## Al5 As2 Sb3 [#119], (100) face, 4.2 Å film
LAK results
VBM depth below vacuum: 5.24 eV

## Ba3 Si8 Sr1 [#12]
GGA-PBEsol results
a-axis length: 12.51 angstrom
unit-cell parameter b: 4.022 angstrom
length of lattice vector c: 12.47 angstrom

## Ga1 In1 Sb2 [#156], (11-20) face, 9.1 Å film
GGA-PBEsol results
VBM depth below vacuum: 4.83 eV

## Ba1 Hf2 O6 Sr1 [#44]
r2SCAN meta-GGA results
enthalpy of formation: -3.64 eV/atom

## wurtzite AlAs [P63mc], (11-20) surface, 4.0 Å film
RPBE+D3 results
VBM depth below vacuum: 5.64 eV
observed: AlAs (F-43m): ionisation energy = 6 eV

## Ba2TaSnO6 [Fm-3m]
PW91 results
remark: doubtful: it includes the strain energy of another functional's geometry
enthalpy of formation: -2.56 eV/atom

## zinc-blende InSb [F-43m]
GGA-PBEsol results
atomic volume: 34.7 Å³ per atom
observed: volume = 34.12 Å³/atom (diffraction)

## 2H-WSSe [#186], atomically thin sheet, 1 layer
r2SCAN+rVV10 results
me*: 0.33 m_0